First-principles data

Q: What does GGA-PBEsol give for Al2Sc2Zr (space group No. 139)?
A: The theoretical band gap is 0.00 eV.

Task: estimate the HSE result for Al5As3Se3 (space group No. 25).
Answer: theoretical band gap 2.13 eV

Task: estimate the r²SCAN result for ordered GaP0.6As0.4 (space group No. 119).
Answer: theoretical band gap 1.65 eV
In experiments on GaP0.6As0.4 (alloy, F-43m), the band gap is 2.1 eV (300 K).

Q: What does HSE give for RbAuC2 (space group P42/mmc)?
A: The theoretical band gap is 3.10 eV.

Q: What does r2SCAN+D3(BJ)-ATM give for ZnSc2SeS3 (space group No. 8)?
A: The theoretical band gap is 2.54 eV.

Task: estimate the SCAN0 result for CdHgSe2 (space group P3m1) (3 + 3 superlattice).
Answer: theoretical band gap 1.17 eV

Task: estimate the HSE06+D3(BJ) result for Sn2SiSe6 (space group No. 148) (with the lattice vectors of Sn2GeSe6).
Answer: theoretical band gap 1.10 eV

Q: What does HSE give for HfPdAgGa (space group F-43m)?
A: The theoretical band gap is 0.00 eV.

Q: What does DD-r2SCANH give for SiF4 (space group No. 217)?
A: The theoretical band gap is 15.44 eV.

Q: What does HSE give for Cs2TeBr3Cl3 (space group Cm)?
A: The theoretical band gap is 3.01 eV.

Q: What does PBEsol+SOC give for CsTlO2 (space group No. 166) (biaxial ε∥ = -1.5%, (0001) plane)?
A: The theoretical band gap is 1.14 eV.

Q: What does MGGAC give for ordered Ga0.75Al0.25P0.5Sb0.5 (space group No. 35) (under uniaxial strain of +4.5% in the [001] direction, other dimensions fixed)?
A: The theoretical band gap is 0.99 eV.

Q: What does r²SCAN give for Sc2CuGa3 (space group P3m1)?
A: The theoretical band gap is 0.00 eV.

Task: estimate the HSEsol result for SrSnS3 (space group No. 12).
Answer: theoretical band gap 1.35 eV

Task: estimate the DD-r2SCANH result for LuNbSe4 (space group No. 13).
Answer: theoretical band gap 0.84 eV

Q: What does evGW0@r2SCAN give for MgCd2Se3 (space group No. 156)?
A: The theoretical band gap is 2.13 eV.

Task: estimate the DD-RSH-CAM result for Ba2NF (space group No. 166) (at 2 GPa).
Answer: theoretical band gap 2.51 eV

Q: What does QSGW give for FeInF6 (space group No. 148) (remark: not the ground state)?
A: The theoretical band gap is 10.31 eV.

Q: What does HSE give for Ti2In (space group No. 63) (biaxial ε∥ = -1.5%, (001) plane)?
A: The theoretical band gap is 0.00 eV.

Q: What does evGW@r2SCAN give for Rb2RuO2Cl4 (space group No. 139) (with the lattice vectors of Cs2RuO2Cl4)?
A: The theoretical band gap is 5.41 eV.

Q: What does HSE give for In3GaPSb3 (space group R3m) (at 1 GPa)?
A: The theoretical band gap is 0.00 eV.

Q: What does WC give for KBaHgBi (space group F-43m)?
A: The theoretical band gap is 0.64 eV.

Task: estimate the HSE12s result for TiHfNbC3 (space group No. 44).
Answer: theoretical band gap 0.00 eV

Task: estimate the DD-RSH-CAM result for CdIn2Se4 (space group No. 121).
Answer: theoretical band gap 1.97 eV
Experimentally, CdIn2Se4 (α, P-42m) has a band gap of 1.48 eV (indirect, optical absorption).